Simulation summary

With DFT-LDA, we obtain for MoSeTe in R3m a formation enthalpy of -0.50 eV/atom.
Calculations on HfMo5N6 in P-31m with MACE-MPA-0 (machine-learned potential) yield a formation enthalpy of -0.52 eV/atom.
With PW91, we obtain for ordered CuS0.5Se0.5 in P3m1 a formation enthalpy of -0.18 eV/atom.
With SevenNet-l3i5 (machine-learned potential), we obtain for TiNb3Ru4 in Cmmm a formation enthalpy of -0.34 eV/atom.
Calculations on AgTlSe in Pnma with DFT (PBE) yield a formation enthalpy of -0.24 eV/atom. Experimentally, it has a formation enthalpy of -74.3 kJ/mol (298 K, EMF).
With DFT (PBEsol), we obtain for TiW2MoSi8 in Cmmm a formation enthalpy of -0.52 eV/atom.
Calculations on AuNiPdSn in P3m1 with DFT-LDA (remark: doubtful: it includes the strain energy of another functional's geometry) yield a formation enthalpy of 0.14 eV/atom.
With rev-vdW-DF2, we obtain for lead scandium tantalate (Pb2ScTaO6) in Pmm2 a formation enthalpy of -2.56 eV/atom.
With rSCAN, we obtain for Pb3Zr2SnO9 in Pm a formation enthalpy of -2.39 eV/atom.
Calculations on Mn3AuZn4 in Cmmm with SevenNet-l3i5 (machine-learned potential) yield a formation enthalpy of 0.00 eV/atom.
With DFT (PBE), we obtain for Ag2CoSnO4 in C2/m (spins ferromagnetic) a formation enthalpy of -0.82 eV/atom.
With DFT (r2SCAN), we obtain for ordered Ta0.5Nb0.5Mo in C2/m (remark: doubtful: it includes the strain energy of another functional's geometry) a formation enthalpy of -0.07 eV/atom.
Calculations on CeOTe in F-43m with DFT (PBEsol) yield a formation enthalpy of -1.19 eV/atom.
With DFT (r2SCAN), we obtain for Hg2ZnTe3 in C2 a formation enthalpy of -0.25 eV/atom.
Calculations on Al3Ga2N3Sb2 in R3m with DFT (PBE) yield a formation enthalpy of -0.39 eV/atom.
With DFT (PBE), we obtain for SrGe2SiS5 in Cm a formation enthalpy of -0.61 eV/atom.
Calculations on Hf3Zr2N5 in C2/m with PET-MAD-S 1.6 (machine-learned potential) yield a formation enthalpy of -1.95 eV/atom.
Calculations on Sr2ScBiO6 in P4/mmm with SevenNet-l3i5+D3(BJ) (machine-learned potential) yield a formation enthalpy of -2.44 eV/atom.
Calculations on MnFe2Co9 in P4/mmm with MACE-MPA-0 (machine-learned potential) yield a formation enthalpy of 0.02 eV/atom.
Calculations on SnPtTe4 in P2/m with DFT-LDA (remark: doubtful: it includes the strain energy of another functional's geometry) yield a formation enthalpy of -0.26 eV/atom.
Calculations on Zr2N2O in I4/mmm with vdW-DF yield a formation enthalpy of -2.40 eV/atom.
Calculations on V3Co in Pm-3n with DFT (PBEsol) yield a formation enthalpy of -0.22 eV/atom.
With DFT-LDA, we obtain for ordered Mg0.25Cd0.5Zn0.25Se in P3m1 a formation enthalpy of -0.73 eV/atom.
With AM05, we obtain for GeSb2Se2Te2 in I-4m2 (remark: doubtful: it includes the strain energy of another functional's geometry) a formation enthalpy of -0.04 eV/atom.